DFT results

compound & space group & system & experiment & functional & remark & net magnetization [μB/atom] \\
\hline
hexagonal FeGe & P6/mmm, #191 & +3% isotropic strain within the (10$\bar{1}$0) plane & unstrained FeGe (B20, P213): saturation moment per atom = 0.5 μB (bulk, field-saturated helimagnet) & LAK & - & 1.25 \\
Heusler MnPd$_{2}$Ge & Fm$\bar{3}$m, #225 & - & saturation moment per atom = 0.8 μB (L21, spontaneous magnetisation at 4.2 or 5 K) & DFT-PBEsol & - & 1.02 \\
Ni2Li & P-3m1 & - & - & DFT-HSE06 & doubtful & 0.47 \\
MnAlF$_{5}$ & Immm, #71 & - & - & DFT-HSE06 & - & 0.71 \\
CrMn$_{2}$Ni & P4/mmm, #123 & +0.75% [100] uniaxial strain & - & DFT-PBEsol & doubtful & 1.05 \\
IrPd$_{5}$As & P4/mmm, #123 & - & - & DFT-HSE06 & - & 0.29 \\
SrEuPt$_{2}$Ge$_{6}$ & Amm2, #38 & - & - & PBEsol+U+SOC & - & 0.69 \\
rutile VO$_{2}$ & P4$_{2}$/mnm, #136 & - & - & v2-sregTM & - & 0.33 \\
CaFe2S4 & I4/m & - & - & DFT-PBEsol & - & 0.00 \\
V$_{3}$HfCN$_{3}$ & I4mm, #107 & at the lattice parameters of Ti$_{3}$HfCN$_{3}$ & - & DFT-PBEsol & - & 0.09 \\
Gd$_{2}$Si$_{2}$O$_{7}$ & C2/m, #12 & +1.5% isotropic strain within the (100) plane & - & PBEsol+U & - & 1.27 \\
FeCo$_{4}$Mn & P6/mmm, #191 & +1.2% [0001] uniaxial strain & - & OFR2 & doubtful & 0.70 \\
L12 Ni$_{3}$Fe & - & - & saturation moment per atom = 1.183 μB (magnetic induction) & DFT (LDA) & - & 1.16 \\
Co$_{3}$Si & Fm$\bar{3}$m, #225 & - & - & DFT-PBEsol & - & 0.93 \\
Heusler FeCo$_{2}$Sn & - & - & FeCo2Sn (Fm-3m): saturation moment per atom = 1.295 μB (film, 5 K, magnetometry) & DFT (LDA) & - & 1.22 \\
ordered GdNiSi$_{2.5}$Ge$_{0.5}$ & Amm2, #38 & - & - & PBEsol+SOC & - & 1.37 \\